Computed values

Q: What does LDA give for trigonal ZrTiSeTe₃ (No. 156)?
A: The E_form is -0.80 eV atom⁻¹.

Task: estimate the HSE06 result for hexagonal iron germanide (-3.6% [11̄00] uniaxial strain).
Answer: volume 15.3 Å³ per atom
When unstrained FeGe (P213) is measured, the volume is 12.89 Å³/atom (diffraction).

Q: What does r²SCAN give for tetragonal calcium trisulfide (CaS₃) (No. 113)?
A: The ρ_calc is 2.755 g/cm3, the avg. NN distance rNN is 2.302 Å, the a-axis lattice constant is 6.592 Å, the lattice parameter c is 3.780 Å and the mean separation ⟨d⟩ between calcium and its 12 closest neighbors is 3.156 Å.

Q: What does r²SCAN give for BaPbCdO2Br2 (Cm)?
A: The calculated energy gap is 3.16 eV.